{"compound": "La8As4Sb3P", "space_group": "I4/mmm", "system": "+3% uniaxial strain along [001]", "method": "PBEsol", "cell volume per atom [Å3/atom]": 30.9}
{"compound": "Li2IrBr2Cl4", "space_group": "P-1", "method": "rev-vdW-DF2", "cell volume per atom [Å3/atom]": 21.7}
{"compound": "CoNi2Pd", "space_group": "P4/mmm", "system": "(001) biaxial strain, ε = -1%", "method": "MACE-MPA-0 (machine-learned potential)", "cell volume per atom [Å3/atom]": 12.1}
{"compound": "NaAlSe2", "space_group": "I4/mcm", "method": "optPBE-vdW", "cell volume per atom [Å3/atom]": 23.6, "experiment": "NaAlSe2 (C2/c): volume 24.88 Å³/atom (diffraction)"}
{"compound": "ScPdSb2", "space_group": "P4/nmm", "method": "PBEsol+D3(BJ)", "heat of formation [eV/atom]": -0.77}
{"compound": "C4H4Cl2HgN2", "space_group": "C2/c", "method": "rVV10", "remark": "doubtful", "hole effective mass (harmonic mean over directions) [m0]": 1.362}
{"compound": "Hf4TiW", "space_group": "Amm2", "method": "PBEsol", "DOS within ~0.2 eV of EF [states/eV per atom]": 1.287}
{"compound": "CFN", "space_group": "Pmmn", "method": "r2SCAN+D3(BJ)", "cell volume per atom [Å3/atom]": 17.0}